* Lu2MgS4 (Fd-3m, #227): r2SCAN meta-GGA volume 23.4 Å³ per atom; vs lab value: volume 23.44 Å³/atom (diffraction)
* Ca2MgMn2As2O2 (R-3m, #166): r2SCAN meta-GGA largest atomic moment 3.62 μB, magnetisation 0.00 T, size of the spin polarisation at Fermi level 0.0 %, lead of parallel spins over the best other order -237 meV per magnetic atom
* K2AgBi (Cmcm, #63): r2SCAN meta-GGA volume 35.8 Å³ per atom; vs lab value: K2AgBi (C2221): volume 35.01 Å³/atom (diffraction)
* MgSe (Cm), no spin: r2SCAN+rVV10 formation energy -1.38 eV per atom; vs lab value: MgSe (phase not stated): formation enthalpy -65.2 kcal/mol (298 K)
* Mn2ScO5(OH) (Cm): a Pourbaix diagram (r2SCAN+rVV10, with tabulated energies of ions and oxides) largest share of its atoms other than O and H that dissolve or leave as gas at pH 14 from 0.6 to 1.5 V 67 %, volume of the solids with oxygen that it turns into where it is least stable at pH 14 from 0.6 to 1.5 V, over its own 0.3, largest driving force to decompose in water at pH 14 from 0.6 to 1.5 V 0.10 eV per atom
* monoclinic germanium arsenide: r2SCAN+D4 formation energy 0.07 eV per atom
* GdV2Ru4Si2 (P4/nmm, #129): r2SCAN meta-GGA magnetic moment 0.00 μB per atom
* hafnium selenite (P2_1/c, #14): DFT (PBE) volume 16.9 Å³ per atom